First-principles data

formula; symmetry; system; experiment; method; remark; result
Co11Sr3B4; P6/mmm; -; -; PBE; -; average volume per atom 13 Å^3/atom
CsCl-type AuLi; Pm-3m; -; -; PBE; -; "D(E) averaged from about 0.2 eV below to about 0.2 eV above EF 0.240 states/eV per atom; average Fermi velocity 11.07 10⁵ m/s; elastic tensor component C11 58.36 GPa; elastic tensor component C12 58.41 GPa; elastic tensor component C44 39.20 GPa"
GaIn4N2As3; R3m; -; -; PBE; -; D(E) averaged from about 0.2 eV below to about 0.2 eV above EF 0.146 states/eV per atom
TiHfN2; Pmmn; -; -; PBE+rVV10L; doubtful: it includes the strain energy of another functional's geometry; formation energy -1.7 eV atom⁻¹
niobium nitride; I41md; +2% isotropic strain within the (100) plane; unstrained NbN (Fm-3m): volume = 10.47 Å³/atom (diffraction); PBE; -; average volume per atom 11 Å^3/atom
Pt2SSe3; P1; -; -; PBE+D3(BJ); -; average volume per atom 19 Å^3/atom
GeSc2Se2Te2; Imm2; -; -; PW91; -; computed VBM–CBM gap 0.2 eV
rock-salt lithium chloride; Fm-3m; under 3 GPa pressure; LiCl (NaCl structure, Fm-3m) at ambient pressure: band gap = 9.5 eV (approximate value); GW (G0W0 from LDA); -; computed Eg^dir 9.502 eV
matlockite-type SrFCl; P4/nmm; +3% uniaxial strain along [100], other dimensions held; -; r2SCAN; -; effective mass of electrons 0.56 mₑ
Ge3Si3C; Cm; -; -; PET-MAD-S 1.6 (machine-learned potential); -; wavenumber of the lowest-lying optical phonon at the Brillouin zone centre (negative if imaginary) 77.48 cm⁻¹
RuNiCuAl; P4mm; +2% uniaxial strain along [001]; -; PBE; -; "D(E) averaged from about 0.2 eV below to about 0.2 eV above EF 0.968 states/eV per atom; average Fermi velocity 2.648 10⁵ m/s"
boron phosphide; P-6m2; -; -; PET-OMAD-S (machine-learned potential); -; ΔE relative to the ZB phase 1292 meV/atom
α-quartz SiO2; P3221; -; band gap = 9.0 eV (quartz, approximate); GW (G0W0 from PBE); -; computed VBM–CBM gap 8.7 eV
MoWSe2Te2; P-6m2; +1.2% isotropic strain within the (0001) plane; -; rev-vdW-DF2; without LO-TO splitting; maximum zone-center phonon frequency (no LO-TO splitting) 325 cm⁻¹
PdNiZn2; Pmmm; -; -; optB86b-vdW; -; "D(E) averaged from about 0.2 eV below to about 0.2 eV above EF 0.275 states/eV per atom; average Fermi velocity 8.084 10⁵ m/s"
zinc-blende SiGe; F-43m; -; Si0.5Ge0.5 (diamond-type random alloy, Fd-3m): highest zone-centre phonon = 490 cm⁻¹ (film, 300 K, Raman scattering); PET-OMat-S (machine-learned potential); without LO-TO splitting; maximum zone-center phonon frequency (no LO-TO splitting) 398 cm⁻¹
Mg5SeTe4; I-4; -; -; PET-OMat-S+D3(BJ) (machine-learned potential); -; "isotropic shear modulus μ (Hill approximation) 10.92 GPa; polycrystalline Young's modulus (Hill) 29.98 GPa; elastic tensor component C11 51.10 GPa; elastic tensor component C12 31.45 GPa; elastic tensor component C13 35.12 GPa; elastic tensor component C33 46.97 GPa"
Cu2CoTi; P4mm; -; -; PBE; -; computed VBM–CBM gap 0.0 eV
MoW2Te6; P3m1; -; -; r2SCAN+rVV10; -; computed VBM–CBM gap 1.0 eV
HgCdSTe; P3m1; -; -; PW91; -; bulk elastic modulus 45 GPa
LaHO2; P21/m; -3% isotropic strain within the (001) plane; -; PBE+D3; -; directional harmonic mean hole mass ⟨1/mh*⟩⁻¹ 2.943 mₑ
NiCo2Ir; Pmmm; [010], [001] shear strain component = +3.6%; -; PBEsol; not the ground state; net spin moment 1.0 μ_B/atom
Fe3Co2Mn; Cmmm; -; -; PBEsol; -; net spin moment 2.1 μ_B/atom
PbCaS2; R-3m; -; -; PBE; -; computed Eg^dir 1.749 eV
SnS2; Fd-3m; -; SnS2 (P-3m1): band gap = 2.2 eV (n-type); HSE06@PBE; -; computed VBM–CBM gap 1.9 eV
Cu6RhIr; P-6m2; -; -; r2SCAN; -; average volume per atom 12 Å^3/atom
ZrTa3Si4; Pmm2; at 12 GPa; -; r2SCAN; -; computed VBM–CBM gap 0.0 eV
Co6ZrGe3Si3; P-6m2; +0.8% axial strain in the [1-100] direction; -; MACE-MPA-0 (machine-learned potential); -; average volume per atom 13 Å^3/atom
h-boron nitride; P63/mmc; under 2 GPa pressure; BN (hexagonal (layered), P63/mmc): smallest direct gap = 6.42 eV (film, 300 K, photocurrent excitation spectroscopy); HSE06@PBE; -; computed Eg^dir 4.573 eV
Co8GeSi7; R3; -; -; PBE; -; formation energy -0.6 eV atom⁻¹
SiAs2O7; P63/m; -; -; LDA; doubtful; directional harmonic mean hole mass ⟨1/mh*⟩⁻¹ 3.258 mₑ
Pb4GeSe3Te2; Cm; at the lattice parameters of Pb4SnSe3Te2; -; PW91; -; directional harmonic mean hole mass ⟨1/mh*⟩⁻¹ 0.202 mₑ